{"formula": "HfZr3N", "sg": "Pm-3m", "xc": "BEEF-vdW", "remark": "without LO-TO splitting", "highest optical phonon frequency at Γ [1/cm]": 466}
{"formula": "Ga5As4Sb", "sg": "Imm2", "xc": "r²SCAN", "enthalpy of formation [eV per atom]": -0.40}
{"formula": "BeO", "sg": "P42/mnm", "case": "-0.5% uniaxial strain along [001]", "xc": "r²SCAN-L", "calculated direct band gap [eV]": 7.679, "measured": "unstrained BeO (P63mc): band gap 10.59 eV (ground-state structure, not zinc-blende; at Γ)"}
{"formula": "La1 Mg1 Ni1 Si2", "sg": "I-4m2", "xc": "GGA-PBEsol", "elastic constant C33 [GPa]": 171.9, "elastic constant C44 [GPa]": 76.44, "bare c-axis plasma frequency ω_p,c [eV]": 3.123, "ρ × λ (directional average) [10⁻¹⁶ Ω m²]": 21.17, "basal-plane resistivity scaling figure of merit (ρ_0λ) [10⁻¹⁶ Ω m²]": 20.00, "(ρλ)_c [10⁻¹⁶ Ω m²]": 23.95}
{"formula": "AlN", "sg": "F-43m", "case": "+2.4% shear strain between [001] and [110]", "xc": "BEEF-vdW", "lowest q = 0 optical phonon frequency ν_opt (minus sign if imaginary) [1/cm]": 629.2}
{"formula": "ZrRhCuSi2", "sg": "I-4m2", "xc": "PET-OMat-S (machine-learned potential)", "bulk modulus K [GPa]": 163}
{"formula": "InSnO2", "sg": "R-3m", "xc": "GGA-PBEsol", "density of states within about 0.2 eV of the Fermi energy [states/eV per atom]": 0.127, "Hill shear modulus [GPa]": 42.45, "Young's modulus E in the Hill approximation [GPa]": 113.6, "elastic constant C11 [GPa]": 175.0, "elastic constant C12 [GPa]": 87.33, "elastic constant C13 [GPa]": 64.04}
{"formula": "Cd1 S3 Te1 Zn3", "sg": "Cm", "case": "+1.5% uniaxial strain along [100]", "xc": "r²SCAN", "lowest q = 0 optical phonon frequency ν_opt (minus sign if imaginary) [1/cm]": 32.23}
{"formula": "Ag1 Al3 Ti4", "sg": "I4/mmm", "xc": "PET-OMAD-S (machine-learned potential)", "enthalpy of formation [eV per atom]": -0.29}
{"formula": "SrIn3", "sg": "R-3m", "xc": "vdW-DF-cx", "remark": "doubtful: it relaxed to a cell whose proportions differ from the given one's by over 8%", "density of states within about 0.2 eV of the Fermi energy [states/eV per atom]": 0.350, "mean carrier speed at the Fermi energy [10⁵ m/s]": 7.629}
{"formula": "Cu1 Ni1 Sb2", "sg": "P-3m1", "xc": "vdW-DF-C09", "volume per atom [A^3/atom]": 18.3, "measured": "volume 18.26 Å³/atom (diffraction)"}
{"formula": "Ag3 Ga1 In2 S6", "sg": "C2/m", "xc": "GGA-PBEsol", "remark": "doubtful: it relaxed to a cell whose proportions differ from the given one's by over 8%", "hole effective mass (harmonic mean over directions) [mₑ]": 0.712, "Γ-point frequency of the computational cell's topmost phonon branch [1/cm]": 385.4, "energy of mixing ΔE_mix (reference states: AgGaS₂ and AgInS₂, both in space group R-3m) [meV atom⁻¹]": 5.464}
{"formula": "Ti1 W1", "sg": "Fd-3m", "xc": "RPA@r²SCAN", "enthalpy of formation [eV per atom]": 0.02}
{"formula": "Al1 B1 Ga2 Sb4", "sg": "P3m1", "case": "-1% biaxial strain in the (0001) plane", "xc": "GGA-PBEsol", "remark": "without LO-TO splitting", "highest optical phonon frequency at Γ [1/cm]": 519}
{"formula": "Au2 Ga1 Y3", "sg": "P4/mmm", "case": "+0.75% uniaxial strain along [100]", "xc": "rMS-RPBEl", "volume per atom [A^3/atom]": 23.3}
{"formula": "famatinite-type In3GaAs4", "sg": "I-42m", "xc": "r²SCAN", "lowest q = 0 optical phonon frequency ν_opt (minus sign if imaginary) [1/cm]": 58.32, "average κ_L at room temperature [W/m·K]": 16.96, "in-plane (⊥ c) lattice thermal conductivity at room temperature [W/m·K]": 17.29, "κ_L,c(300 K) [W/m·K]": 16.30, "orientation-averaged phonon thermal conductivity at room temperature for isotopically pure material [W/m·K]": 17.00, "measured": "Ga0.25In0.75As (alloy, F-43m): thermal conductivity 0.08 W/(cm K) (polycrystal, 300 K)"}
{"formula": "As1 Sb2 Sn1", "sg": "Pmm2", "xc": "r²SCAN", "avg. distance from As to its 6 NNs [Å]": 3.059}
{"formula": "Cr3 Ga2 Mn1", "sg": "P4mm", "xc": "vdW-DF2", "remark": "without LO-TO splitting", "highest optical phonon frequency at Γ [1/cm]": 349}
{"formula": "Hf2 Hg1 Ti1", "sg": "P4/mmm", "case": "on the lattice of MgHf2Ti", "xc": "GGA-PBEsol", "lowest q = 0 optical phonon frequency ν_opt (minus sign if imaginary) [1/cm]": 56.16}
{"formula": "Nb1 O7 Sn2 Ta1", "sg": "Cm", "case": "+2% uniaxial strain along [001]", "xc": "r²SCAN", "E_strain [meV atom⁻¹]": 1.309, "uniaxial normal stress (compression negative) [GPa]": 1.461}
{"formula": "C1 Sc2", "sg": "P-3m1", "case": "+1% biaxial strain in the (0001) plane", "xc": "HSE", "volume per atom [A^3/atom]": 18.3}
{"formula": "In2S3", "sg": "R-3c", "case": "-0.5% biaxial strain in the (10-10) plane", "xc": "PET-MAD-S 1.6+D3(BJ) (machine-learned potential)", "lowest q = 0 optical phonon frequency ν_opt (minus sign if imaginary) [1/cm]": 65.09}
{"formula": "F6 K2 Pb1 Sn1", "sg": "Pm", "xc": "GGA-PBEsol", "ε_∞ (isotropic average)": 2.617, "polarization-averaged long-wavelength refractive index": 1.618}
{"formula": "Bi1 In2 N6 Sc3", "sg": "P3m1", "xc": "PET-OMat-S (machine-learned potential)", "enthalpy of formation [eV per atom]": -0.72}